Computed values

compound	space group	system	method	remark	result	experiment
BiYO2I2	P4mm	-	HSE06+D3(BJ)	-	calculated minimum direct band gap 3.189 eV; hole effective mass mh* harmonically averaged over directions 0.598 m_0; G_Hill 28.97 GPa; Hill Young's modulus EH 70.86 GPa; c11 130.9 GPa; c12 40.11 GPa	-
Mg3CdO4	P-43m	-	DD-PBE0	-	calculated minimum direct band gap 4.566 eV	-
t-zirconium dioxide	-	+1.5% shear deformation between [100] and [001]	HSE	-	calculated minimum direct band gap 5.806 eV	ZrO2 (tetragonal, P42/nmc): smallest direct gap = 5.87 eV (film, nanostructure, 5 nm layers in Al2O3 nanolaminate, Al2O3 absorption subtracted, optical transmission and reflection)
InAlN2	R3m	+1.6% biaxial strain in the (10-10) plane, other dimensions held	DD-RSH-CAM	-	calculated minimum direct band gap 1.819 eV	Al0.5In0.5N (alloy, wurtzite, P63mc): optical gap = 2.56 eV (film, sputtered on sapphire, degenerate n-type 10^20-10^21 cm-3, Burstein-Moss shifted)
rubidium hexafluorobromate (RbBrF6)	R-3m	biaxially strained by +1.5% in the (10-10) plane	HSE	-	calculated minimum direct band gap 5.402 eV; energy difference ΔE with respect to the unstrained lattice 0.541 meV atom⁻¹; average in-plane normal stress (+ tensile, − compressive) 0.323 GPa	-
Mg2GaBiO6	R3	-	PBEsol0	-	calculated minimum direct band gap 3.816 eV	-
lithium phosphate (Li3PO4)	I-42m	-	GGA-PBEsol	-	calculated minimum direct band gap 6.524 eV	Li3PO4 (Pnma): optical gap = 8.37 eV (single crystal, 78 K, optical absorption edge at K = 100 cm-1)
SrAl2As2 (strontium aluminum arsenide)	P63/mmc	-	r2SCAN0	-	calculated minimum direct band gap 2.251 eV	-
strontium orthogermanate (Sr2GeO4)	Ama2	-	mBEEF	-	calculated minimum direct band gap 4.183 eV	-
ordered Sr0.5Ba0.5TiN2	P4mm	-	HLE17	-	calculated minimum direct band gap 1.136 eV	-
NaCl-type gallium nitride	-	biaxially strained by -3% in the (111) plane	HSE	-	calculated minimum direct band gap 4.711 eV; energy difference ΔE with respect to the unstrained lattice 35.32 meV atom⁻¹; average in-plane normal stress (+ tensile, − compressive) -21.39 GPa	unstrained GaN (2H, P63mc): band gap = 3.39 eV (300 K)
ordered Ga0.625Al0.375Sb0.5As0.5	Amm2	uniaxially strained by +3% along [100], zero transverse strain	B1WC	-	calculated minimum direct band gap 0.712 eV	-
post-perovskite MgGeO3	Cmcm	-	DD-r2SCANH	-	calculated minimum direct band gap 6.302 eV	MgGeO3 (Pbca): optical gap = 5.68 eV (polycrystal, 295 K, diffuse reflectance)
HfZrTiS6 (hafnium zirconium titanium sulfide)	P3m1	uniaxially strained by +1.5% along [11-20]	HISS	doubtful: the cells may differ in a second way, such as a distortion that only some of them made, so their differences needn't come from the stated change	calculated minimum direct band gap 1.628 eV	-
KLi2F3 (potassium lithium fluoride)	I4/mmm	-	MS1	-	calculated minimum direct band gap 8.160 eV	-
HfScNO2	I212121	-	r2SCANh	-	calculated minimum direct band gap 3.921 eV	-
Cs2GeP2	Ibam	-3.6% biaxial strain in the (100) plane	HLE17	-	calculated minimum direct band gap 2.083 eV	-
monoclinic AlNbO4	C2/m	+3% uniaxial strain along [010], other dimensions held	HSE	-	calculated minimum direct band gap 5.244 eV	-
ZnO	R3m	-	r2SCAN+D4	-	calculated minimum direct band gap 1.225 eV	ZnO (P63mc): band gap = 3.35 eV (300 K)
Ba3Zn2O5 (barium zinc oxide)	Immm	-	HSE	-	calculated minimum direct band gap 1.543 eV	-
Mg3ZnSTe3	R3m	-	mBEEF	-	calculated minimum direct band gap 2.413 eV	-
titanium dioxide (TiO2)	Pna21	uniaxially strained by +2% along [010], zero transverse strain	HISS	-	calculated minimum direct band gap 5.642 eV	unstrained TiO2 (anatase, I41/amd): smallest direct gap = 3.5 eV
Al2GaBN4	I-4	under an applied pressure of 8 GPa	M05	-	calculated minimum direct band gap 5.192 eV	-
GaBNAs	Amm2	on the lattice of AlBNAs	HSE06+D3(BJ)	-	calculated minimum direct band gap 2.603 eV	-